First-principles data

According to r2SCAN, monoclinic NaAuH2S2 [Pm] has a volume of 17.4 Å³/atom.
According to r2SCAN, monoclinic AuAg2Sn4 [C2/m] (-1.5% biaxial strain in the (001) plane) has a volume of 23.1 Å³/atom.
At the PBEsol level, β-CrPO4 [Cmcm] (spins alternating (010) planes) shows a volume of 10.2 Å³/atom. In the lab, CrPO4 (Imma) shows a volume of 11.74 Å³/atom (diffraction).
At the r2SCAN level, rhombohedral CaRuPb2O6 [R3] (R3 order with 43% unlike pairs) shows a volume of 13.9 Å³/atom.
At the MACE-MPA-0 (machine-learned potential) level, CsNaMgCdBi2 [Pmm2] shows a volume of 37.3 Å³/atom.
According to r2SCAN, rhombohedral Pb2Zn2S3Te [R3m] has a volume of 27.9 Å³/atom.
At the PBEsol level, alpha-CsPbBr3 (-3% uniaxial strain along [001]) shows a volume of 39.4 Å³/atom. Experiment gives unstrained CsPbBr3 (Pm-3m) a volume of 40.45 Å³/atom (diffraction).
At the r2SCAN level, rhombohedral HgZn4Te5 [R3m] (+2% uniaxial strain along [0001]) shows a volume of 30.2 Å³/atom.